Formula; Symmetry; System; Theory; Result; experiment
CaAgAu; No. 12; -; r2SCAN; "interband ε2 (0.5 eV) 54; interband ε2 (0.75 eV) 31; interband ε2 (1 eV) 17; interband ε2 (1.25 eV) 14; interband ε2 (1.5 eV) 14; interband ε2 (2 eV) 15"; -
Li2In2SiS6; No. 9; -; r²SCAN shifted to the HSE06 gap; "refractive index at 589 nm (along b) 2.25; refractive index at 589 nm (at 7° from a) 2.29; refractive index at 589 nm (nearly perpendicular to the ab plane) 2.31"; -
Na2PdIrF8; No. 2; Mössbauer hyperfine parameters of 193Ir; r2SCAN; isomer shift against Ir metal (Ir) -1.69 mm/s; -
MgGa2S4; I-4; -; r2SCAN; volume 22 Å³ per atom; MgGa2S4 (C2/c): volume = 20.81 Å³/atom (diffraction)